compound	symmetry	case	method	remark	result	experimental value
Al6P5As	C222, no. 21	arsenic-site nitrogen, 1 in 6	r2SCAN	-	unit-cell edge length a 5.476 Å; unit-cell edge length b 16.43 Å; unit-cell parameter c 5.462 Å; mean dopant–neighbour distance over the 4 closest atoms 2.010 Å; relative change in volume per atom -2.112 %	-
WTi3O8	Immm	-	r2SCAN	-	unit-cell edge length a 5.927 Å; unit-cell edge length b 6.528 Å; unit-cell parameter c 6.626 Å; D_calc 5.900 g/cm3; mean nearest-neighbour distance 1.960 Å; minimum nearest-neighbour distance 1.939 Å	-
ordered Nb2In0.5Ga0.5C	P-6m2, no. 187	-	r2SCAN	-	unit-cell edge length a 3.160 Å; unit-cell parameter c 14.00 Å	-
Fe4PtPd	F-43m, no. 216	iron-site chromium, 1 in 16	PBEsol	doubtful	unit-cell edge length a 6.661 Å; mean dopant–neighbour distance over the 6 closest atoms 2.337 Å; relative change in volume per atom 0.315 %	-
BaB2GeO6	R-3, no. 148	boron-site aluminum, 7.14% Al	HSE06	-	unit-cell edge length a 4.842 Å; unit-cell parameter c 17.51 Å; mean dopant–neighbour distance over the 3 closest atoms 1.773 Å; relative change in volume per atom 1.039 %	-
MgBiO3	R3, no. 146	magnesium-site lithium (site 1 of 2), 1 in 8	r2SCAN	-	unit-cell edge length a 5.544 Å; unit-cell parameter c 14.18 Å; mean dopant–neighbour distance over the 6 closest atoms 2.260 Å; relative change in volume per atom -0.206 %	-
Al2NP	P3m1	O substituting for P (site 2 of 2), 1 in 8	r2SCAN	-	unit-cell edge length a 3.444 Å; unit-cell parameter c 11.44 Å; mean dopant–neighbour distance over the 4 closest atoms 2.215 Å; relative change in volume per atom -2.239 %	-
plutonium arsenide	Fm-3m, no. 225	-	PBEsol	-	unit-cell edge length a 5.743 Å; D_calc 11.19 g/cm3; mean nearest-neighbour distance 2.871 Å; minimum nearest-neighbour distance 2.871 Å	a = 5.855 Å (quoted from Gorum), density = 10.39 g/cm³ (NaCl type, X-ray density, X-ray diffraction)